DFT results

beta-iron monoboride, uniaxially strained by +2.25% along [010]
functional: CHGNet 0.3.0 (machine-learned potential)
average volume per atom: 8.0 Å³ per atom
measured: unstrained FeB (Pnma): volume 8.23 Å³/atom (300 K, diffraction)

HfO2 [Pca21]
functional: PBEsol
B0: 231 GPa
measured: HfO2 (PbCl2 type, Pnma): bulk modulus 340 GPa

tetragonal lanthanum orthoarsenate (LaAsO4) [I41/amd]
functional: r²SCAN
lowest q = 0 optical phonon frequency ν_opt (minus sign if imaginary): 89.15 cm-1
average ε∞: 3.377
polarization-averaged long-wavelength refractive index: 1.837
extraordinary minus ordinary refractive index: 0.105

trigonal Ni5Cu3Al4 [P3m1]
functional: SevenNet-0 (machine-learned potential)
heat of formation: -0.43 eV atom⁻¹